First-principles data

| crystal | symmetry | functional | volume [Å³/atom] | experiment |
|---|---|---|---|---|
| SrZrN2 | R-3m, #166 | r²SCAN+rVV10 | 14 | - |
| YIr3B2 | P6/mmm | r2SCAN | 13 | YIr3B2 (C2/m): volume = 13.18 Å³/atom (diffraction) |
| Li6Y3Si5 | Immm | PBE | 17 | - |
| NaAgF4 | I4/mcm, #140 | r²SCAN+rVV10 | 13 | volume = 13.50 Å³/atom (diffraction) |
| Ta5NiSi2 | I4/mcm, #140 | r2SCAN | 16 | - |
| Cu2GeSe3 | I-4m2, #119 | r2SCAN | 22 | Cu2GeSe3 (Cc): volume = 21.48 Å³/atom (293 K, diffraction) |
| BaCdTl | P63/mmc | r2SCAN | 34 | - |
| YMn4Au3 | P4/nmm, #129 | r2SCAN | 18 | - |
| LiInI4 | R3 | PBE | 55 | LiInI4 (P21/c): volume = 40.04 Å³/atom (diffraction) |
| LiRuWO6 | P-421m, #113 | r²SCAN+U | 11 | - |
| Au2Al | Pnma, #62 | r2SCAN | 17 | - |
| PbCl2-type ThS2 | Pnma | HSEsol | 22 | volume = 22.29 Å³/atom (diffraction) |
| Mn3(TeO3)4 | P-1, #2 | r²SCAN+U | 13 | - |
| TlTaF6 | R-3, #148 | HSE06 | 18 | - |
| CsFeCrO4 | P63, #173 | PBE | 19 | - |
| PbZn4HfO8 | C2/m, #12 | r2SCAN | 12 | - |